We ran DFT-r2SCAN on a (010)-oriented surface of CuGeAsS [Pmn21] (remark: on (010), next to S) and found that its dissociative chemisorption energy of H2 with fragments on neighbouring sites at the r²SCAN level is 0.57 eV.
When Sr3Ni4As4 [Immm] is calculated with r2SCAN+rVV10, the largest local moment is 0.49 μB, the saturation magnetization is 0.00 T, the abs((N_↑ − N_↓)/(N_↑ + N_↓)) at EF is 0.00 % and the ferromagnetic stabilization energy relative to the lowest competing magnetic order is -7 meV per magnetic atom.
We ran DFT-r2SCAN on LuSF [R-3m] and found that its magnetic moment is 0.00 μB per atom.
When Sc4C3 [I-43d] is calculated with DFT-HSE06, the HSE06 conduction-band complexity factor is 4, the smallest principal electron effective mass (HSE06) is 0.38 m₀, the HSE06 electron effective mass along the heaviest direction is 0.38 m₀, the minimum same-k energy spacing from the lowest conduction band to the next near the conduction band minimum in HSE06 is 0.00 eV, the assured electron Fermi-surface complexity factor Nv*K* at the HSE06 level is 4 and the assured electron DOS mass mde calculated with the HSE06 hybrid functional is 0.96 m₀.
We ran DFT-r2SCAN on SrAgO2 [C2/m] and found that its volume per atom is 15.4 Å3/atom.
When La4Zn3O9 [P21/c] is calculated with DFT-r2SCAN, the E_f is -2.86 eV per atom.
We ran DFT-r2SCAN on Ir16O45(ClO3) [R3] (spin-unpolarized) and found that its mass density is 9.04 g cm⁻³, its cohesive energy Ec is 4.43 eV per atom and its density of states at the Fermi level is 0.482 per eV per atom.
When a (111)-oriented surface of Fe5Pt3 [Cmmm] is calculated with DFT-r2SCAN, the WF is 4.46 eV.
We ran DFT-r2SCAN on a (20-1)-oriented surface of Y3PdGe3 [C2/m] and found that its r2SCAN energy change on adsorption of H2 without dissociation is -0.21 eV.
We ran r2SCAN+rVV10 on Dy2AsSe [Pmmn] and found that its bulk modulus B0 is 88 GPa.
We ran DFT-r2SCAN on a (104)-oriented surface of MgNi2Si2 [I4/mmm] (spin-unpolarized) and found that its surface energy γ is 1.35 J/m2.
When YB3O6 [C2] is calculated with DFT-HSE06, the calculated band gap is 6.75 eV.
We ran r2SCAN+rVV10 on In27BiP26 [F-43m] and found that its bulk modulus B0 is 69 GPa.
We ran DFT-r2SCAN on Y2Mn2O7 [Fd-3m] and found that its mass density is 5.47 g cm⁻³, its formation energy with respect to competing phases is -76 meV per atom and its cohesive energy Ec is 6.09 eV per atom.
When a (111)-oriented surface of SrLaAuSi3 [Fmmm] is calculated with DFT-r2SCAN, the WF is 3.28 eV.
When alpha-Mg2V2O7 is calculated with DFT-r2SCAN, the volume per atom is 11.7 Å3/atom. In the lab, it shows a volume of 11.74 Å³/atom (diffraction).